DFT results

## AgCo7 (Fm-3m, No. 225), constrained to the Rh7Ag lattice
DFT-r2SCAN results
near-Fermi-level density of states (DOS, window half-width ≈ 0.2 eV): 0.997 states/eV per atom
spin polarization around the Fermi energy: -69.88 %
maximum atom-resolved spin moment: 2.093 μB

## In2Ba3O6 (I4/mmm, No. 139), under biaxial strain of -1.6% in the (001) plane
DFT-PBEsol results
mean atomic volume: 16.8 A^3/atom
experiment: unstrained In2Ba3O6 (I4/mmm): volume = 17.29 Å³/atom (diffraction)